Calculations on Pd2GeSi [Pmm2, orthorhombic] with MACE-MPA-0 (machine-learned potential) (remark: without LO-TO splitting) yield a highest-frequency Γ mode without LO–TO splitting of 277 cm⁻¹.

With PBEsol, we obtain for antiperovskite InSc3C [Pm-3m, cubic] (remark: without LO-TO splitting) a highest-frequency Γ mode without LO–TO splitting of 451 cm⁻¹.

Calculations on chalcopyrite lithium gallium ditelluride (at 2 GPa) with PET-OMAD-S (machine-learned potential) (remark: without LO-TO splitting) yield a highest-frequency Γ mode without LO–TO splitting of 374 cm⁻¹. In experiments on LiGaTe2 (I-42d) at ambient pressure, the highest zone-centre phonon is 340 cm⁻¹ (Raman and infrared spectra).

Calculations on hexagonal delafossite CuScO2 with PBEsol (remark: without LO-TO splitting) yield a highest-frequency Γ mode without LO–TO splitting of 740 cm⁻¹.

Calculations on L12 Al3Lu with PET-OMAD-S (machine-learned potential) (remark: without LO-TO splitting) yield a highest-frequency Γ mode without LO–TO splitting of 256 cm⁻¹.

Calculations on zinc-blende cadmium(II) sulfide with PBEsol (remark: without LO-TO splitting) yield a highest-frequency Γ mode without LO–TO splitting of 232 cm⁻¹. As measured, CdS (F-43m) has a highest zone-centre phonon of 246 cm⁻¹ (film, 4.1 nm, 100 K, in situ resonant Raman).

Calculations on ZrHfCO [P4/mmm, tetragonal] with SevenNet-0 (machine-learned potential) (remark: without LO-TO splitting) yield a highest-frequency Γ mode without LO–TO splitting of 488 cm⁻¹.

Calculations on SnGaSrH [P3m1, trigonal] (+1.6% biaxial strain in the (0001) plane, other dimensions held) with PBEsol (remark: without LO-TO splitting) yield a highest-frequency Γ mode without LO–TO splitting of 1188 cm⁻¹.

Calculations on TaRb3O8 [I-42m, tetragonal] with PBEsol (remark: without LO-TO splitting) yield a highest-frequency Γ mode without LO–TO splitting of 903 cm⁻¹. In experiments on TaRb3O8 (I-42m), the highest zone-centre phonon is 831 cm⁻¹ (powder, room-temperature Raman).

Calculations on lead titanium oxide [P4mm, tetragonal] (+2.25% biaxial strain in the (001) plane, other dimensions held) with PBEsol (remark: without LO-TO splitting) yield a highest-frequency Γ mode without LO–TO splitting of 661 cm⁻¹. Measurements on unstrained PbTiO3 (tetragonal perovskite, P4mm) find a highest zone-centre phonon of 626.8 cm⁻¹ (ceramic, 300 K, unpolarised Raman).

Calculations on AuIn2 [Fm-3m] (+3% biaxial strain in the (111) plane) with PBE (remark: without LO-TO splitting) yield a highest-frequency Γ mode without LO–TO splitting of 108 cm⁻¹.

With PBEsol, we obtain for dipalladium silicide [P-62m, hexagonal] (remark: without LO-TO splitting) a highest-frequency Γ mode without LO–TO splitting of 370 cm⁻¹.

With PBE, we obtain for antifluorite Li2S [Fm-3m] (at 10 GPa) (remark: without LO-TO splitting) a highest-frequency Γ mode without LO–TO splitting of 462 cm⁻¹. Experimentally, Li2S (Fm-3m) at ambient pressure has a highest zone-centre phonon of 373 cm⁻¹ (powder, Raman spectroscopy).

Calculations on half-Heusler HfPtGe [F-43m] with PET-MAD-S 1.6+D3(BJ) (machine-learned potential) (remark: without LO-TO splitting) yield a highest-frequency Γ mode without LO–TO splitting of 195 cm⁻¹.

With PET-MAD-S 1.6 (machine-learned potential), we obtain for AlRuWTi [F-43m, cubic] (remark: without LO-TO splitting) a highest-frequency Γ mode without LO–TO splitting of 307 cm⁻¹.

With PBEsol, we obtain for wurtzite magnesium telluride (remark: without LO-TO splitting) a highest-frequency Γ mode without LO–TO splitting of 261 cm⁻¹.